How well do first-principles methods describe vacancy-ordered double perovskite Rb2TiBr6?

Lattice constant a. In the lab it is 10.39 Å (K2PtCl6 type, X-ray powder diffraction) and 10.46 Å (K2PtCl6 type, X-ray powder diffraction). Calculations give 10.56 Å with r2SCAN meta-GGA and 10.68 Å with HSE06 hybrid DFT.

Formation energy. Experiment gives -1517 kJ/mol, or -1.747 eV/atom (formation enthalpy) and -1505 kJ/mol, or -1.733 eV/atom (formation enthalpy, powder, 298.15 K, National Bureau of Standards evaluation of solution calorimetry). Calculations give -1.654 eV/atom with DFT (PBEsol), -1.71 eV/atom with r²SCAN+rVV10, -1.691 eV/atom with HSE06 hybrid DFT, -1.835 eV/atom with r2SCAN meta-GGA, -1.903 eV/atom with r²SCAN+D3(BJ), -1.889 eV/atom with vdW-DF, -1.621 eV/atom with PET-OMAD-S (machine-learned potential), -1.813 eV/atom with DFT-LDA, -1.498 eV/atom with DFT (PBE), -1.661 eV/atom with MS1 and -1.767 eV/atom with PET-OMat-S+D3(BJ) (machine-learned potential).